Calculated properties

When tetragonal CoFe₂Ni₄Pd [P4/mmm, tetragonal] (at the lattice parameters of Fe₂PtPdNi₄) is calculated with HSE, the calculated VBM–CBM gap is 0.0 eV.
When tetragonal NiOsPt₆ [P4/mmm, tetragonal] is calculated with HSE, the calculated VBM–CBM gap is 0.0 eV.
We ran PBEsol+DMFT on hexagonal GaMn₆Sn₅Zr [P6̄m2, hexagonal] and found that its calculated VBM–CBM gap is 0.0 eV.
We ran SCAN+rVV10 on rhombohedral Sb₂SiTe₄ [R3m, rhombohedral] (R3m ordered phase, 10% dissimilar pairs) and found that its calculated VBM–CBM gap is 0.0 eV.
When WTe2 (1T', 6-layer polytype) is measured, the band gap is 0.06 eV (quantum spin Hall monolayer on bilayer graphene/6H-SiC, ARPES). When 2H-WTe2 [P63/mmc] (at 3 GPa) is calculated with HSE, the calculated VBM–CBM gap is 1.0 eV.
We ran HSE on orthorhombic Ag₃BiO₄ [Fmm2, orthorhombic] and found that its calculated VBM–CBM gap is 0.0 eV.
When rhombohedral As₅Ga₃In₃P [R3, rhombohedral] (-0.5% [0001] uniaxial strain) is calculated with HSE, the calculated VBM–CBM gap is 0.5 eV.
When GaAl2N2As [P3m1] (+0.75% biaxial strain in the (10-10) plane) is calculated with r²SCAN, the calculated VBM–CBM gap is 0.0 eV.
Experimentally, Xe (Fm-3m) at ambient pressure has a band gap of 9.33 eV (limit of the j=3/2 exciton series). When Xe [P63/mmc] (at 6 GPa) is calculated with HSE06+D3, the calculated VBM–CBM gap is 7.7 eV.
When Y2InGaAl3P7 [Cm] is calculated with r²SCAN, the calculated VBM–CBM gap is 1.6 eV.
We ran DFT-LDA on monoclinic F₃In₂P₃Sc₂ [C2, monoclinic] and found that its calculated VBM–CBM gap is 0.3 eV.
In experiments on unstrained O2Zr (monoclinic, P21/c), the band gap is 5.83 eV (direct). When monoclinic O₂Zr [P2₁/c, monoclinic] (sheared by +3% between the [010] and [100] axes) is calculated with r²SCAN, the calculated VBM–CBM gap is 4.1 eV.